Calculated properties

monoclinic HfTa2Te6 (hafnium tantalum telluride) in C2/m
functional: r²SCAN+rVV10
average volume per atom: 28.2 Å³/atom

CaCu5-type Co5Gd
functional: r²SCAN
average volume per atom: 13.9 Å³/atom
experiment: volume 14.12 Å³/atom (diffraction)

orthorhombic TbNiGe2 (terbium nickel germanide) in Cmcm
functional: r²SCAN
average volume per atom: 17.6 Å³/atom
experiment: volume 17.06 Å³/atom (diffraction)

alpha-Ga2O3 in R-3c
functional: PBE0
average volume per atom: 9.6 Å³/atom
experiment: Ga2O3 (C2/m): volume 10.44 Å³/atom (273 K, diffraction)

orthorhombic SrZn2O3 (strontium zinc oxide) in Cmc21
functional: HSEsol
average volume per atom: 13.8 Å³/atom

Ba3Ti3O8 in Cmcm
functional: r²SCAN+rVV10
average volume per atom: 14.2 Å³/atom

monoclinic HgGa2Se3 (mercury gallium selenide) in P21/m
functional: r²SCAN+D4
average volume per atom: 30.3 Å³/atom

triclinic CuGe3Lu8O20 in P1
functional: r²SCAN
average volume per atom: 13.3 Å³/atom

cubic SrNb31N32 (strontium niobium nitride) in Pm-3m
functional: r²SCAN
average volume per atom: 10.9 Å³/atom

L12-ordered NiPt3
functional: r²SCAN
average volume per atom: 14.3 Å³/atom

monoclinic As7CrGe8Te20 in Cm
functional: r²SCAN+rVV10
average volume per atom: 27.3 Å³/atom

Sr4Ta6O19 in I23
functional: r²SCAN+rVV10
average volume per atom: 14.3 Å³/atom

monoclinic Al3CN3Si in Pm
functional: HSE
average volume per atom: 10.4 Å³/atom

FeCo5 in Cmmm
functional: r²SCAN
average volume per atom: 11.1 Å³/atom

monoclinic Mg5VO6 (magnesium vanadium oxide) in C2/m
functional: r²SCAN+U
average volume per atom: 9.5 Å³/atom

orthorhombic Ca2Co2O5 (calcium cobalt oxide) in Pbcm
functional: r²SCAN+U
average volume per atom: 11.9 Å³/atom
experiment: volume 12.01 Å³/atom (300 K, diffraction)